Computed values

compound  space group  system  observed  method  remark  result
Ni5Lu  No. 191  +3% strain applied along the [0001] axis  -  HSE06  doubtful: the run may have ended in a false, metastable or unconverged electronic or spin state  net magnetic moment μ 0.4 μB per atom
YSr2O3  No. 164  P3m1 ordering, 33% unlike pairs  -  r2SCAN  -  volume 16 Å3/atom
SbN2F5  No. 71  -  -  HSE06+D3  -  length of lattice vector a 4.050 Å; crystal density 2.899 g/cm3; average nearest-neighbour interatomic distance 1.689 Å
C14H18Ag2Cl4N2  No. 12  -  -  rVV10  without LO-TO splitting  highest optical phonon frequency at Γ 3116 cm-1
tetragonal WNiSr2O6  -  -1% strain applied along the [001] axis  -  r2SCAN  doubtful  conduction-band effective mass 0.92 mₑ
Sc4AsTeSe3  No. 1  P1 ordering  -  HSE06  -  electronic DOS in a window of about ±0.4 eV centered on the Fermi energy 0.282 states/eV per atom
Nb8Mo6FeNi  Fmmm  -  -  r2SCAN  -  electronic DOS in a window of about ±0.4 eV centered on the Fermi energy 0.741 states/eV per atom
InGa3P2Sb2  Cmm2  +3% uniaxial strain along [100]  -  N12  -  volume 26 Å3/atom
AlSnCo2Ir2Hf2  No. 115  -  -  PBEsol  -  net magnetic moment μ 0.4 μB per atom
Bi2HfSb  No. 36  -  -  LDA  doubtful: it includes the strain energy of another functional's geometry  ΔEf -0.2 eV atom⁻¹
ScRhPtSn  I-4m2  +3% biaxial strain in the (110) plane  -  PET-OMAD-S (machine-learned potential)  -  strain energy per atom 25.48 meV per atom; average of the two in-plane principal stresses (tension taken as positive) 7.966 GPa
C6H2F4  No. 14  at 6 gigapascals  -  PBEsol+D3(BJ)  -  computed band-gap energy 3.5 eV
MnP-type PdGe  No. 62  at 5 gigapascals  PdGe (Pnma) at ambient pressure: volume 15.75 Å³/atom (diffraction)  r2SCAN  -  volume 16 Å3/atom
C22H14N2O2S  C2/c  -  volume 10.67 Å³/atom (293 K, diffraction)  r2SCAN+D4  -  volume 10 Å3/atom
HgPb3Te4  No. 123  at 8 gigapascals  -  PBEsol  doubtful: two programs disagree under PBEsol  n at 589 nm 4.038
MgZn7O8  Cm  -  -  PBEsol  -  conduction-band effective mass 0.17 mₑ
Bi2RaO6  No. 162  -  -  r2SCAN  -  orientationally averaged effective hole mass (harmonic average) 1.845 mₑ
AlPbMn2  No. 123  -  -  optB86b-vdW  doubtful: the cells may differ in a second way, such as a distortion that only some of them made, so their differences needn't come from the stated change  net magnetic moment μ 1.5 μB per atom
BiAgTe2  No. 160  -  BiAgTe2 (P-3m1): volume 29.89 Å³/atom (diffraction)  PBE0  doubtful: it relaxed to a cell whose proportions differ from the given one's by over 8%  volume 38 Å3/atom
RbCsBrI  No. 123  -  -  AM05  -  ⟨ε∞⟩ 2.687; mean long-wavelength refractive index 1.639; optical birefringence (extraordinary minus ordinary) -0.008
BaPbGa4O8  Pm  on the lattice of BaPbAl4O8  -  PBEsol  -  orientationally averaged effective hole mass (harmonic average) 1.843 mₑ
HfVW2N2  Amm2  -  -  HSE06  -  computed band-gap energy 0.0 eV
MnSr3N3  No. 176  -  -  r2SCAN  -  volume 19 Å3/atom
Y4PSe2Te  No. 10  -  -  r2SCAN  -  mean distance between the tellurium site and the 6 closest atoms 3.041 Å